Simulation summary

When BeZnS2 in R3m (+1.5% uniaxial strain along [0001]) is calculated with DFT (PBE), the theoretical band gap is 2.77 eV. When cubic ZnSe (pressurized to 1 GPa) is calculated with HSE06@PBE, the theoretical band gap is 2.46 eV. When ZnSe (F-43m) at ambient pressure is measured, the band gap is 2.6 eV (300 K). When zinc blende InP is calculated with HSE06@PBE, the theoretical band gap is 1.35 eV. In experiments on it, the band gap is 1.34 eV (zincblende, 300 K, direct). When SrS in Fm-3m (at the lattice parameters of CaS) is calculated with revPBE, the theoretical band gap is 2.27 eV. Experimentally, unstrained SrS (rock salt, Fm-3m) has a band gap of 4.3 eV (indirect). When zinc-blende GaP in F-43m is calculated with GW (G₀W₀@PBE), the theoretical band gap is 2.10 eV. Experimentally, GaP (F-43m) has a band gap of 2.26 eV (zinc blende, indirect). When Mg3ZnO4 in Pm-3m (-3% biaxial strain in the (001) plane) is calculated with PBE0@PBE, the theoretical band gap is 5.01 eV. When icosahedral boron arsenide (B₆As) is calculated with HSE06 hybrid DFT, the theoretical band gap is 3.44 eV. As measured, B6As (R-3m) has a band gap of 3.2 eV. When beta-cristobalite SiO₂ in I-42d is calculated with GW (G₀W₀@PBE), the theoretical band gap is 9.03 eV. Measurements on SiO2 (amorphous, fused silica) find a band gap of 9.0 eV (298 K). We ran HSE06@PBE on wurtzite CdTe in P63mc (at 4.5 GPa) and found that its theoretical band gap is 1.69 eV. As measured, CdTe (wurtzite, P63mc) has a band gap of 1.53 eV (nanostructure, micro-photoluminescence). When ordered Mg₀.₅Zn₀.₅Se in R-3m (uniaxially strained by -3.6% along [0001]) is calculated with HSE06@PBE, the theoretical band gap is 1.03 eV. When hexagonal La₂O₂S ((0001) biaxial strain, ε = +2.4%) is calculated with DFT (PBEsol), the theoretical band gap is 3.01 eV. When Ti₂AlN MAX phase (pressurized to 10 GPa) is calculated with WC, the theoretical band gap is 0.00 eV. As measured, Ti2AlN (MAX phase, P63/mmc) at ambient pressure has a band gap of 0 eV (a metal, no gap). When Mg₆Bi₃As in Cm is calculated with DFT-LDA, the theoretical band gap is 0.00 eV. When LaAuGe in P63mc is calculated with r2SCAN+D3(BJ)-ATM, the theoretical band gap is 0.00 eV. We ran DFT (PBEsol) on LiNO3 in R-3c (+2.4% biaxial strain in the (0001) plane) and found that its theoretical band gap is 3.08 eV. We ran HSE06 hybrid DFT on KO3Br in R3m and found that its theoretical band gap is 5.06 eV.